Crystal  Space group  Case  Theory  Remark  Net magnetic moment [μB per atom]  lab value
TaVMn₄Ga₂  I4/mmm, No. 139  -  PBEsol  doubtful  0.52  -
CoNiCu  P4mm, No. 99  -  PBEsol+SOC  -  0.71  -
CsErS₂  R3̄m, No. 166  (0001)-plane biaxial strain: -2.4%  r2SCAN  -  0.75  -
TaZrCrRu  P4mm  on the lattice of TaNbCrRu  r²SCAN+rVV10  -  0.17  -
Ba₃Ti₂S₆  I4/mmm, No. 139  (001)-plane biaxial strain: +0.5%  r2SCAN  -  0.15  -
Cu2Sb-type manganese aluminum germanide  P4/nmm, No. 129  uniaxial strain ε = +2% along [001]  r2SCAN  -  0.80  MnAlGe (P4/nmm): net moment = 0.567 μB/atom (extrapolated to 0 K, by magnetisation measurements, on a single crystal)
Mn5SbTe2  I4/mmm  -  LDA  -  1.34  -
Mg₃MnFe₂Pt₆  Cmmm, No. 65  -  r2SCAN  not the ground state  1.02  -
Ag2Rh3Zn  P4/mmm  -  r²SCAN+SOC  -  0.31  -
Cu2FeSiS4  I-42m  -  LDA  not the ground state  0.50  -
Er₂BiN₂  I4/mmm, No. 139  lattice fixed to that of Er₂BiO₂  PBEsol  -  1.20  -
PdNi2Ga  P4/mmm  -  rMS-RPBEl  -  0.23  -
MnAgZnIn  P4mm, No. 99  uniaxial strain ε = -2.25% along [110]  HSE06  doubtful: it relaxed to a cell whose proportions differ from the given one's by over 8%  0.99  -
CaOsRuO6  P312  -  LDA  -  0.00  -
1T-vanadium(IV) selenide  P3̄m1, No. 164  uniaxial strain ε = +2% along [0001]  HSE12s  -  0.44  -
RhNi₃  I4/mmm, No. 139  -  HSE06  doubtful: the cell isn't fully relaxed  0.90  -
Ni₃Co₄Ge₂  P3̄m1, No. 164  -  HSE06  -  1.08  -
MgMn₂Se₂Te  Imm2, No. 44  -  r2SCAN  not the ground state  1.67  -
Ba₂LaRuO₆  R3̄, No. 148  uniaxial strain ε = -2% along [112̄0]  HSE06  not the ground state  0.30  -
RbFeSe₂  I4̄m2, No. 119  -  WC  not the ground state  0.59  -
CoPt3  Pm-3m  +3% biaxial strain in the (001) plane  PBEsol  -  0.72  unstrained Co0.25Pt0.75 (Pm-3m): saturation moment per atom = 0.61 μB
CrWCl2F4  C2/m  -  PBEsol  -  0.21  -
Fe3CoNi2  Pmmm  -  PBEsol  -  1.70  -
D022 VPt₃  -  -  BEEF-vdW  -  0.19  saturation moment per atom = 0.025 μB (4.2 K, high-field magnetization to 150 kOe)
HfMnCuRh  F-43m  -  LDA  -  0.93  -
RbReCl₆  R3̄, No. 148  (101̄0)-plane biaxial strain: +0.5%  r2SCAN  -  0.25  -
NiPd2Zn  Fm-3m  on the lattice of NiAu2Zn  optB88-vdW  -  0.16  -
MgV₂Te₄  C2/m, No. 12  -  HISS  -  0.57  -
MnPd₂PtO₆  Cmmm, No. 65  (001) biaxial strain, ε_∥ = +1.5%, ε_⊥ = 0  TASK  -  0.48  -
TiAgCu  I4mm, No. 107  -  HSE06  -  0.21  -
rhombohedral lanthanum iron oxide  R3̄c, No. 167  -  PBEsol+SOC  -  0.73  LaFeO3 (orthorhombic perovskite, Pnma): saturation moment per atom = 0.0088 μB (single crystal, in a saturating field, weak ferromagnetic moment of canted antiferromagnet)
MnCoPtNi  Pmmm, No. 47  (001)-plane biaxial strain: -1.5%  HSE06  -  1.88  -